| formula | symmetry | case | functional | remark | result | experiment |
|---|---|---|---|---|---|---|
| Y2Hf2O7 pyrochlore | - | [110] axis strained uniaxially by -1% | PBE | - | density 7.452 g/cm³; mean distance to the nearest neighbour 2.122 Å; shortest distance from Y to its first shell of neighbours 2.264 Å; longest distance from Y to its first shell of neighbours 2.526 Å; mean transverse strain 0.268 % | - |
| CrF3 | R-3c | +3.6% biaxial strain in the (0001) plane | PBEsol | - | volume 12.2 Å³ per atom | - |
| wurtzite GaN | P63mc | (0001) biaxial strain, ε = +1.2% | HSE06@PBE | - | calculated smallest direct gap 2.766 eV | unstrained GaN (hexagonal, P63mc): band gap = 3.5 eV (0 K) |
| chalcopyrite MgSiN2 | I-42d | +1.5% biaxial strain in the (001) plane | PBE | - | calculated smallest direct gap 3.680 eV | MgSiN2 (Pna21): smallest direct gap = 6.35 eV (film, optical transmittance) |
| AlTaO4 | C2/c | +1.5% biaxial strain in the (001) plane | PBEsol | doubtful | hole mass (harmonic mean over directions) 0.976 m_e | - |
| Cr2NiO3 | P-3m1 | - | PET-OMat-S (machine-learned potential) | - | volume 10.4 Å³ per atom | - |
| Ta2WVP4 | P3m1 | - | SevenNet-l3i5 (machine-learned potential) | without LO-TO splitting | highest zone-center phonon 414 cm⁻¹ | - |
| Na4SnO3 | Cc | -2.4% biaxial strain in (100), no Poisson relaxation | r2SCAN | - | mean distance to the nearest neighbour 2.145 Å; shortest distance from Sn to its first shell of neighbours 2.018 Å; longest distance from Sn to its first shell of neighbours 2.029 Å | - |
| TiTaNbN3 | C2/m | - | LDA | - | volume 10.0 Å³ per atom | - |
| SbB3O6 | C2 | - | LDA | - | lowest optical phonon at the zone centre (negative if imaginary) 148.0 cm⁻¹ | - |
| BaZrO3 | P63/mmc | - | PET-OMat-S (machine-learned potential) | - | volume 15.8 Å³ per atom | BaZrO3 (Pm-3m): volume = 14.73 Å³/atom (diffraction) |
| Zn3S2Se | C222 | - | PBE+D3(BJ) | - | volume 18.5 Å³ per atom | - |